Ta4Au (#87), +2% biaxial strain in the (110) plane by vdW-DF2 -> density of states within about 0.2 eV of the Fermi level 0.884 states/eV per atom, energy relative to the unstrained cell 10.19 meV/atom, mean in-plane stress, positive in tension 4.019 GPa
Zr3GeO8 (#121), -1% biaxial strain in the (110) plane by HSE06 -> computed band gap 5.63 eV
Ti3O (#65) by r2SCAN+D3(BJ)-ATM -> volume 13.2 Å³/atom; vs measured: Ti3O (P-31c): volume = 13.72 Å³/atom (diffraction)
ZnSbI (#63) by r2SCAN+rVV10 -> hole mass (harmonic mean over directions) 0.257 m_e
Pt2InF8 (#12), +1% biaxial strain in the (010) plane by r2SCAN+SOC -> computed band gap 0.00 eV
V2GaC (P63/mmc) by HISS -> volume 11.4 Å³/atom
ZnLaYAl (#216) by PBEsol -> elastic constant C44 49.78 GPa, Poisson's ratio (Hill average) 0.259, longitudinal speed of sound in a polycrystal 4.350 km/s, transverse speed of sound in a polycrystal 2.481 km/s, elastic Debye temperature 283.4 K
HfPd2Cu (I4/mmm) by PET-OMat-S (machine-learned potential) -> shear modulus (Hill average) 65.23 GPa, Young's modulus (Hill average) 172.6 GPa, elastic constant C11 209.0 GPa, elastic constant C12 150.7 GPa, elastic constant C13 126.3 GPa, elastic constant C33 239.1 GPa
In2GaN2As (#156) by rev-vdW-DF2 -> computed band gap 0.00 eV
GdZn2Al2 (#139) by HSE06 -> computed band gap 0.00 eV
YAlWO6 (#149) by PBEsol -> volume 11.7 Å³/atom
ordered Ga1.5In0.5S3 (#146) by SCAN+rVV10 -> energy of formation -0.67 eV/atom
BSe (boron monoselenide) (#166), +1.6% biaxial strain in the (0001) plane by HSE06+D3(BJ) -> computed band gap 2.32 eV
Nb2IrCu (P4/mmm) by PBEsol -> elastic constant C33 278.2 GPa, elastic constant C44 118.4 GPa, Drude plasma energy (mean over directions) 6.323 eV, Drude plasma energy (in the basal plane) 6.776 eV, Drude plasma energy (along c) 5.303 eV, resistivity times mean free path, ρλ (mean over directions) 6.674 10⁻¹⁶ Ω m²
PdZn2 (#123) by LDA (remark: doubtful: it includes the strain energy of another functional's geometry) -> energy of formation -0.31 eV/atom
ordered In0.25Al0.75As (#215), +1.6% uniaxial strain along [001], other dimensions held by HSE06 -> computed smallest direct gap 2.088 eV